Simulation summary

DFT (r2SCAN) gives Zr5Ni4Al in P4/m (-0.8% uniaxial strain along [110]) a lattice parameter c of 3.321 Å, a calculated density of 7.033 g/cc, an average nearest-neighbor distance ⟨dNN⟩ of 2.646 Å, a shortest Ni–neighbor distance in the first coordination shell of 2.562 Å, a first-shell Ni bond distance (max.) of 2.860 Å and a ⟨ε⊥⟩ of 0.282 %.
DFT (r2SCAN) predicts that Mg₆SnAl in #123 (+1.5% equibiaxial strain in (100)) has a lattice parameter c of 8.907 Å, a calculated density of 2.789 g/cc, an average nearest-neighbor distance ⟨dNN⟩ of 3.079 Å, a shortest Mg–neighbor distance in the first coordination shell of 3.064 Å, a first-shell Mg bond distance (max.) of 3.207 Å and a perpendicular strain ε⊥ along the (100) normal of -1.136 %.
DFT (r2SCAN) gives Nb₅Se₄ in #87 (+3% equibiaxial strain in (110)) a lattice parameter c of 3.552 Å, a calculated density of 7.321 g/cc, an average nearest-neighbor distance ⟨dNN⟩ of 2.659 Å, a shortest Se–neighbor distance in the first coordination shell of 2.632 Å, a first-shell Se bond distance (max.) of 2.912 Å and a perpendicular strain ε⊥ along the (110) normal of -2.134 %. Measurements on unstrained Nb5Se4 (Ti5Te4 type, I4/m) find a = 9.871, c = 3.453 Å.
DFT (r2SCAN) predicts that PdPt2Sb2 in R-3m (+1% uniaxial strain along [11-20]) has a lattice parameter c of 21.26 Å, a calculated density of 12.31 g/cc, an average nearest-neighbor distance ⟨dNN⟩ of 2.654 Å, a shortest Sb–neighbor distance in the first coordination shell of 2.621 Å, a first-shell Sb bond distance (max.) of 2.818 Å and a ⟨ε⊥⟩ of -0.417 %.
DFT (r2SCAN) predicts that Sc₄Ir₃ in #166 (uniaxial [112̄0] strain of -0.5%) has a lattice parameter c of 22.12 Å, a calculated density of 9.669 g/cc, an average nearest-neighbor distance ⟨dNN⟩ of 2.743 Å, a shortest Ir–neighbor distance in the first coordination shell of 2.731 Å, a first-shell Ir bond distance (max.) of 2.805 Å and a ⟨ε⊥⟩ of 0.178 %.
DFT-PBEsol gives HgO in I4/mmm (remark: doubtful) a lattice parameter c of 4.801 Å and an average nearest-neighbor distance ⟨dNN⟩ of 2.400 Å.
DFT (r2SCAN) gives MAX-phase Nb₂GaC (uniaxial [112̄0] strain of +0.8%) a lattice parameter c of 13.51 Å, a calculated density of 7.663 g/cc, an average nearest-neighbor distance ⟨dNN⟩ of 2.342 Å, a shortest C–neighbor distance in the first coordination shell of 2.182 Å, a first-shell C bond distance (max.) of 2.191 Å and a ⟨ε⊥⟩ of -0.219 %. When unstrained Nb2GaC (P63/mmc) is measured, a = 3.13, c = 13.56 Å (powder) and the density is 7.73 g/cm³ (theoretical density from lattice parameters).
DFT-PBEsol predicts that Eu2STe in P4/mmm (+2% uniaxial strain along [100]) has a lattice parameter c of 6.093 Å, a calculated density of 6.760 g/cc, an average nearest-neighbor distance ⟨dNN⟩ of 3.047 Å, a shortest Eu–neighbor distance in the first coordination shell of 3.047 Å, a first-shell Eu bond distance (max.) of 3.058 Å and a ⟨ε⊥⟩ of -0.560 %.
DFT (r2SCAN) predicts that HfV₂WO₁₀ in #75 has a lattice parameter c of 3.996 Å, an average nearest-neighbor distance ⟨dNN⟩ of 1.752 Å and a first-shell W bond distance (max.) of 1.908 Å.
DFT (r2SCAN) predicts that Nb2AlN in P63/mmc (+2.4% biaxial strain in the (10-10) plane) has a lattice parameter c of 14.79 Å, a calculated density of 6.572 g/cc, an average nearest-neighbor distance ⟨dNN⟩ of 2.371 Å, a shortest N–neighbor distance in the first coordination shell of 2.199 Å, a first-shell N bond distance (max.) of 2.220 Å and a perpendicular strain ε⊥ along the (101̄0) normal of -1.999 %.
DFT (r2SCAN) gives Pd3Ni3Ag2AuSn6 in R3 (+1% biaxial strain in the (10-10) plane) a lattice parameter c of 16.65 Å, a calculated density of 9.822 g/cc, an average nearest-neighbor distance ⟨dNN⟩ of 2.664 Å, a shortest Ag–neighbor distance in the first coordination shell of 2.746 Å, a first-shell Ag bond distance (max.) of 3.037 Å and a perpendicular strain ε⊥ along the (101̄0) normal of -1.001 %.
hybrid DFT (HSE06) gives Sr₂TeSe₂ in #139 (remark: doubtful: two programs disagree under PBEsol) a lattice parameter c of 16.61 Å.
DFT-PBEsol predicts that PrAgAl₃ in #107 (+1.5% equibiaxial strain in (100)) (remark: doubtful) has a lattice parameter c of 11.23 Å, a first-shell Pr bond distance (max.) of 3.686 Å and a perpendicular strain ε⊥ along the (100) normal of -1.286 %.
HSE06+D3 predicts that CdI2-type NiO₂ (uniaxial [0001] strain of +1.5%) (remark: doubtful: two programs disagree under rVV10) has a lattice parameter c of 4.658 Å.
r²SCAN+D3(BJ) predicts that Mg2ScAs2 in P-3m1 (-1% biaxial strain in the (10-10) plane) has a lattice parameter c of 6.544 Å, a calculated density of 4.017 g/cc, an average nearest-neighbor distance ⟨dNN⟩ of 2.619 Å, a shortest Mg–neighbor distance in the first coordination shell of 2.559 Å, a first-shell Mg bond distance (max.) of 2.698 Å and a perpendicular strain ε⊥ along the (101̄0) normal of 0.826 %.
DFT (r2SCAN) gives ZrRhAl₅ in #123 (-2.4% equibiaxial strain in (100)) a lattice parameter c of 6.592 Å, a calculated density of 4.817 g/cc, an average nearest-neighbor distance ⟨dNN⟩ of 2.568 Å, a shortest Al–neighbor distance in the first coordination shell of 2.445 Å, a first-shell Al bond distance (max.) of 2.934 Å and a perpendicular strain ε⊥ along the (100) normal of 1.183 %.
DFT (r2SCAN) gives Pd₇Ni₃ in #12 (remark: doubtful) a lattice parameter c of 5.359 Å.
DFT (r2SCAN) gives Y₂CoNi₄Si₃ in #115 (uniaxial [100] strain of +1%) a lattice parameter c of 9.444 Å, a calculated density of 6.249 g/cc, an average nearest-neighbor distance ⟨dNN⟩ of 2.449 Å, a shortest Y–neighbor distance in the first coordination shell of 3.021 Å, a first-shell Y bond distance (max.) of 3.100 Å and a ⟨ε⊥⟩ of -0.267 %.
DFT-PBEsol predicts that La₈P₃NS₃ in #166 (-1% equibiaxial strain in (101̄0)) has a lattice parameter c of 19.86 Å, a calculated density of 5.570 g/cc, an average nearest-neighbor distance ⟨dNN⟩ of 2.783 Å, a shortest S–neighbor distance in the first coordination shell of 2.904 Å, a first-shell S bond distance (max.) of 2.941 Å and a perpendicular strain ε⊥ along the (101̄0) normal of 0.974 %.
DFT (r2SCAN) gives Sr2IrO4 in P4/mmm (-2% biaxial strain in the (100) plane) a lattice parameter c of 3.323 Å, a calculated density of 6.420 g/cc, an average nearest-neighbor distance ⟨dNN⟩ of 2.120 Å, a shortest Ir–neighbor distance in the first coordination shell of 1.911 Å, a first-shell Ir bond distance (max.) of 1.911 Å and a perpendicular strain ε⊥ along the (100) normal of 0.753 %.
DFT (r2SCAN) gives Au₉In₃Bi₂Sb in #146 (remark: doubtful) a lattice parameter c of 18.34 Å and a first-shell In bond distance (max.) of 3.598 Å.
hybrid DFT (HSE06) gives MgCdS₂ in #156 (+1% equibiaxial strain in (101̄0)) a lattice parameter c of 6.692 Å, a calculated density of 3.428 g/cc, an average nearest-neighbor distance ⟨dNN⟩ of 2.486 Å, a shortest Mg–neighbor distance in the first coordination shell of 2.467 Å, a first-shell Mg bond distance (max.) of 2.484 Å and a perpendicular strain ε⊥ along the (101̄0) normal of -1.034 %.
DFT (r2SCAN) predicts that PtAgF₆ in #148 (uniaxial [11̄00] strain of +2%) has a lattice parameter c of 14.60 Å, a calculated density of 6.337 g/cc, an average nearest-neighbor distance ⟨dNN⟩ of 1.975 Å, a shortest F–neighbor distance in the first coordination shell of 1.934 Å, a first-shell F bond distance (max.) of 1.936 Å and a ⟨ε⊥⟩ of -0.743 %.
DFT (r2SCAN) predicts that V₂GaC in #194 (uniaxial [11̄00] strain of +0.5%) has a lattice parameter c of 12.76 Å, a calculated density of 6.453 g/cc, an average nearest-neighbor distance ⟨dNN⟩ of 2.180 Å, a shortest Ga–neighbor distance in the first coordination shell of 2.692 Å, a first-shell Ga bond distance (max.) of 2.928 Å and a ⟨ε⊥⟩ of -0.110 %. In the lab, unstrained V2GaC (MAX phase, P63/mmc) shows a = 2.93, c = 12.84 Å. In the lab, unstrained V2GaC (P63/mmc) shows a density of 6.39 g/cm³ (theoretical density from lattice parameters).